Simulation summary

Crystal & Space group & System & measured & Functional & Result \\
\hline
ScO2 & P-1 & +3% uniaxial deformation along [001] & - & DFT-HSE06 & average volume per atom 11 Å3/atom \\
GaCu2Zr & P63/mmc & - & - & DFT-PBEsol & bulk modulus B 144 GPa \\
fcc Ca & Fm-3m & - & bulk modulus = 17.2 GPa (fcc, 298 K, annealed) & PET-OMAD-S (machine-learned potential) & bulk modulus B 18 GPa \\
TaSe2 & R-3m & +1% biaxial strain in the (0001) plane & unstrained TaSe2 (P63/mmc): volume = 21.67 Å³/atom (diffraction) & optB88-vdW & average volume per atom 24 Å3/atom \\